SiC6N4H8F6 (Cmmm): calculated and measured properties

Volume
- calculated, r²SCAN+rVV10: 9.02 Å³/atom
- measured: 9.47 Å³/atom (293 K, diffraction)